Calculated properties

CsHF in C2/m, no. 12, ε_[100] = -1.5%, uniaxial; r²SCAN (remark: without LO-TO splitting); highest phonon wavenumber at q = 0 (without LO–TO splitting) 4236 cm-1
V$_2$PdSi$_2$ in Immm, no. 71, using the Ti$_2$PdSi$_2$ cell parameters; GGA-PBEsol; density of states N(E) averaged over approximately E$_F$ ± 0.2 eV 0.674 states/eV per atom
AgTlGeH$_6$ in P312, no. 149; r2SCAN+SOC; density of states N(E) averaged over approximately E$_F$ ± 0.2 eV 0.075 states/eV per atom
TiCo$_2$Al$_2$ in I4/mmm, no. 139; MACE-MPA-0 (machine-learned potential) (remark: doubtful: it relaxed to a cell whose proportions differ from the given one's by over 8%); K$_0$ 161 GPa
BaSr$_2$CaSe$_3$S in Pm, no. 6; AM05; calculated band-gap energy 2.02 eV
In2Al5As5P2 in R3m; HSE; calculated band-gap energy 1.59 eV
ZrRhPdCu in Pmmm, no. 47; GGA-PBEsol; K$_0$ 194 GPa
Ba$_3$Au$_2$Cd$_2$As$_4$ in P$\bar{3}$m1, no. 164; HSE; ΔE$_f$ -0.92 eV atom⁻¹
ZrTa in P4/nmm, no. 129; GGA-PBEsol; frequency of the lowest Γ-point optical mode (negative values denote imaginary frequencies) 101.2 cm-1; basal-plane ρ$_e$-ph at 300 K 31.90 uOhm cm; c-axis ρ$_e$-ph at 300 K 52.98 uOhm cm; electron-phonon coupling parameter 1.151; average distance an electron travels between collisions at 300 K 1.977 nm
TlGa$_3$Al$_2$Sb$_6$ in P3m1, no. 156; SevenNet-0 (machine-learned potential); ΔE$_f$ -0.10 eV atom⁻¹
TiHfN$_2$ in R$\bar{3}$m, no. 166; PET-OMAD-S (machine-learned potential); mean atomic volume 10.4 Å^3/atom
1T-germanium disulphide in P$\bar{3}$m1, no. 164; r2SCAN+D3(BJ); mean atomic volume 19.6 Å^3/atom [expt.: GeS2 (I-42d): volume = 22.88 Å³/atom (diffraction)]
Cd$_2$Si$_2$P$_3$As in C2, no. 5; r2SCAN+D3(BJ)-ATM (remark: doubtful: it includes the strain energy of another functional's geometry); ΔE$_f$ -0.26 eV atom⁻¹
Ba$_2$ZrSnO$_6$ in Fm$\bar{3}$m, no. 225, external pressure of 3 GPa; AM05; mean atomic volume 14.1 Å^3/atom
TaZrMoS$_6$ in P3m1, no. 156; GGA-PBEsol (remark: doubtful: it includes the strain energy of another functional's geometry); ΔE$_f$ -1.17 eV atom⁻¹
ThTeF2 in Pmmn; r²SCAN (remark: doubtful); m$_e$* 3.46 mₑ
Ag3AuSe2 in R32; GGA-PBEsol; density of states N(E) averaged over approximately E$_F$ ± 0.4 eV 0.096 states/eV per atom
WMoIrCu in Pmmm, no. 47; GGA-PBEsol; aggregate shear-wave velocity V$_S$ 2.644 km s⁻¹; Θ$_D$ (elastic) 365.7 K
YSeO$_3$F in P2$_1$/m, no. 11, ε = +1.5% along [100], all other strain components zero; PET-MAD-S 1.6 (machine-learned potential); elastic strain energy 1.808 meV/atom; uniaxial stress (+ tensile, − compressive) 2.237 GPa
Ni$_5$SiAs in P4/mmm, no. 123; PBEsol+SOC; density of states N(E) averaged over approximately E$_F$ ± 0.2 eV 0.556 states/eV per atom
InGa$_3$As$_4$ in Pmm2, no. 25; HSE (remark: without LO-TO splitting); highest phonon wavenumber at q = 0 (without LO–TO splitting) 267 cm-1
Ba$_3$GeO$_5$ in P$\bar{4}$3m, no. 215; r2SCAN+D3(BJ)-ATM; m$_e$* 0.42 mₑ
Ti6PdPt in Pm-3, +2.25% biaxial strain in the (110) plane; r²SCAN; frequency of the lowest Γ-point optical mode (negative values denote imaginary frequencies) 117.3 cm-1
NiCuTe in F-43m, -3% biaxial strain in the (001) plane, other dimensions held; DFT-LDA (remark: without LO-TO splitting); highest phonon wavenumber at q = 0 (without LO–TO splitting) 263 cm-1
Ti$_6$O in P$\bar{3}$1m, no. 162; PET-OMat-S (machine-learned potential); mean atomic volume 15.4 Å^3/atom [expt.: volume = 15.43 Å³/atom (diffraction)]
ZnCd$_4$SSe$_4$ in Imm2, no. 44; r²SCAN; ΔE$_f$ -0.78 eV atom⁻¹
FeGe$_2$ (iron digermanide) in I4/mcm, no. 140, ε = -2.4% along [001], all other strain components zero; GGA-PBEsol (remark: without LO-TO splitting); highest phonon wavenumber at q = 0 (without LO–TO splitting) 334 cm-1
TiRu$_4$ in I4/m, no. 87; r²SCAN; basal-plane ρ$_e$-ph at 300 K 45.53 uOhm cm; c-axis ρ$_e$-ph at 300 K 37.34 uOhm cm; electron-phonon coupling parameter 1.189; average distance an electron travels between collisions at 300 K 2.092 nm
CsKBrI in R3m, no. 160, ε_[0001] = +2%, uniaxial; HSE06+BSE; refractive index at λ = 589 nm from the Bethe–Salpeter equation 1.884
InGaAsSb in Pmm2, -4.5% uniaxial strain along [100]; r²SCAN; frequency of the lowest Γ-point optical mode (negative values denote imaginary frequencies) 32.36 cm-1
Sc$_2$RuFe in P4/mmm, no. 123; PET-OMat-S (machine-learned potential) (remark: without LO-TO splitting); highest phonon wavenumber at q = 0 (without LO–TO splitting) 223 cm-1
Si$_2$CGe in P6$_3$mc, no. 186, -0.75% biaxial strain parallel to (0001); GGA-PBEsol; mean atomic volume 14.9 Å^3/atom